formula & space group & system & measured & functional & remark & volume [Å³ per atom] \\
\hline
trigonal MoSi$_{2}$C$_{3}$ & No. 156 & - & - & PBEsol & - & 11.1 \\
ZrNbRu2 & Fm-3m & - & - & AM05 & - & 16.1 \\
rhombohedral MoZn$_{3}$Ga$_{3}$ & No. 166 & - & - & PBEsol & - & 15.7 \\
V3Cu & Cmmm & - & - & PET-OMAD-S (machine-learned potential) & - & 12.5 \\
monoclinic In$_{2}$Ga$_{2}$S$_{2}$TeSe & No. 6 & - & - & PET-MAD-S 1.6 (machine-learned potential) & doubtful: it relaxed to a cell whose proportions differ from the given one's by over 8% & 26.9 \\
trigonal MgZnO$_{2}$ & No. 164 & +0.5% uniaxial strain along [0001] & - & PBEsol & - & 9.6 \\
MgGa2Te2Se2 & C2 & - & - & MS1 & - & 29.5 \\
cubic TiNi$_{4}$Pt & No. 216 & - & - & PBEsol & - & 11.8 \\
orthorhombic Mg$_{2}$CdO$_{3}$ & No. 63 & - & - & PBEsol & - & 10.8 \\
Pd3Au & I4/mmm & - & - & LDA & - & 14.8 \\
hexagonal Mn$_{2}$Ge & No. 194 & +0.5% biaxial strain in the (0001) plane & - & SevenNet-0 (machine-learned potential) & - & 12.9 \\
zinc-blende gallium nitride & - & - & GaN (P63mc): volume = 11.52 Å³/atom (diffraction) & PET-OMat-S (machine-learned potential) & - & 11.8 \\
stannite-type Cu$_{2}$HgGeTe$_{4}$ & - & - & - & PBEsol & - & 28.0 \\
monoclinic TiSnPt$_{2}$Se$_{8}$ & No. 10 & - & - & optB88-vdW & - & 23.6 \\
trigonal MoPd$_{2}$Au$_{2}$ & No. 164 & - & - & OFR2 & - & 15.8 \\
Sr8RuIr3 & Pm-3m & +2% uniaxial strain along [111] & - & PBEsol & - & 30.3 \\